dhcp FeH (P63/mmc): calculated and measured properties

### Lattice constant a
| source | value | notes |
|---|---|---|
| DFT (r2SCAN) | 2.631 Å | calculated |
| expt. | 2.679 Å | polycrystal, 90 K, neutron diffraction |

### Lattice constant c
| source | value | notes |
|---|---|---|
| DFT (r2SCAN) | 9.101 Å | calculated |
| expt. | 8.77 Å | polycrystal, 90 K, neutron diffraction |